DFT results

Fe3Co4 (space group R-3m) by GGA-PBE (remark: doubtful: it includes the strain energy of another functional's geometry) => formation energy 0.3 eV per atom
skutterudite CoSb3, [111] axis strained uniaxially by +0.5% by MACE-MPA-0 (machine-learned potential) => energy relative to the unstrained cell 0.230 meV/atom, uniaxial stress, positive in tension 0.618 GPa
FeB-type TiB, +6.75% [100]/[001] shear strain by MACE-MPA-0 (machine-learned potential) => energy relative to the unstrained cell 19.84 meV/atom, shear stress 8.920 GPa
rock-salt TiN (space group Fm-3m), +1.5% shear strain between [001] and [110] by GGA-PBE => lowest optical phonon at the zone centre (negative if imaginary) 502.6 cm⁻¹
Pb2ZrSnO6 (space group Cm) by MACE-MPA-0 (machine-learned potential) => lowest optical phonon at the zone centre (negative if imaginary) -73.60 cm⁻¹
ZrSSe (space group P3m1) by SevenNet-0+D3(BJ) (machine-learned potential) => elastic constant C44 12.44 GPa
Hf4S5TeSe2 (space group Cm) by PET-MAD-S 1.6 (machine-learned potential) (remark: without LO-TO splitting) => highest zone-center phonon frequency 316 cm⁻¹
Na2TaNbO6 (space group P4/m) by GGA-PBE => elastic constant C33 434.8 GPa, elastic constant C44 83.73 GPa, Poisson's ratio (Hill average) 0.186, longitudinal speed of sound in a polycrystal 7.008 km/s, transverse speed of sound in a polycrystal 4.352 km/s, elastic Debye temperature 619.8 K
WSeTe, two-dimensional crystal by r²SCAN (remark: doubtful) => ionization potential 5.5 eV
Hg6S2Se3Te (space group P3m1), +2% biaxial strain in the (0001) plane by GGA-PBEsol => calculated band gap 0.0 eV
α-cristobalite SiO2 by GGA-PBEsol => energy relative to the C2221 structure -0.48 meV/atom
wurtzite InSb by r2SCAN+rVV10 => elastic constant C44 17.29 GPa, Poisson's ratio (Hill average) 0.292, Vickers hardness (empirical estimate) 3.296 GPa, longitudinal speed of sound in a polycrystal 3.627 km/s, transverse speed of sound in a polycrystal 1.966 km/s, elastic Debye temperature 200.1 K [expt.: InSb (F-43m): Poisson's ratio = 0.298 (isotropic average of measured elastic constants), longitudinal speed of sound = 3.7 km/s, transverse speed of sound = 1.91 km/s (293 K), Debye temperature = 200 K (calorimetric, limit at 0 K); InSb (zinc blende, F-43m): microindentation hardness = 225 kgf/mm² (20 g load, PMT-3 microhardness tester)]